First-principles data

CoPt12Pd3 [P4/mmm] was studied in MACE-MPA-0 (machine-learned potential), where its volume equals 15.3 Å³/atom.
Within TPSSh, TeO3 [R-3c] (-2.4% uniaxial strain along [0001]) is found to have a calculated smallest direct gap of 2.627 eV.
Within WC, Al4SiC4 [P63mc] (-2% biaxial strain in the (0001) plane) is found to have a calculated band gap of 0.96 eV. Experimentally, unstrained Al4SiC4 (hexagonal, P63mc) has a band gap of 2.4 eV (single crystal, UV-Vis-NIR transmittance).
Ga6MoNb [P4/mmm, #123] was studied in GGA-PBEsol, where its density of states within about 0.2 eV of the Fermi level equals 0.401 states/eV per atom, its spin polarisation near the Fermi level equals 32.62 %, its shear modulus (Hill average) equals 69.37 GPa, its Young's modulus (Hill average) equals 178.9 GPa, its elastic constant C11 equals 202.0 GPa and its elastic constant C12 equals 147.6 GPa.
Within MGGAC, HfZrIr2Co2Tl2 [P-4m2] is found to have a density of states within about 0.2 eV of the Fermi level of 0.353 states/eV per atom, a spin polarisation near the Fermi level of 63.46 % and a largest spin moment on one atom of 1.488 μB.
Within GGA-PBEsol, Cd4S5Sn [I4/mmm, #139] is found to have a volume of 20.5 Å³/atom.
Within BEEF-vdW, Ni3Pt7 [C2/m, #12] (ferromagnetic (010) sheets with alternating magnetization) is found to have a density of states within about 0.4 eV of the Fermi level of 1.547 states/eV per atom and a largest spin moment on one atom of 0.667 μB.
Fe3N8 [R-3m, #166] (magnetic configuration: parallel) was studied in r²SCAN, where its volume equals 9.0 Å³/atom.
As4BeCdSi2 [I-4, #82] was studied in GGA-PBEsol, where its elastic constant C13 equals 54.74 GPa, its elastic constant C33 equals 112.9 GPa, its elastic constant C44 equals 54.51 GPa, its Poisson's ratio (Hill average) equals 0.259, its longitudinal speed of sound in a polycrystal equals 5.284 km/s and its transverse speed of sound in a polycrystal equals 3.016 km/s.
Within HSE06, Cu3AgCd2Si2Te8 [C2] is found to have a calculated band gap of 1.23 eV.
In2ZnSnSe4 [I-42m] was studied in LDA, where its volume equals 24.2 Å³/atom.
Nb3HfO8 [Pmmm] was studied in r²SCAN, where its formation energy equals -3.03 eV/atom.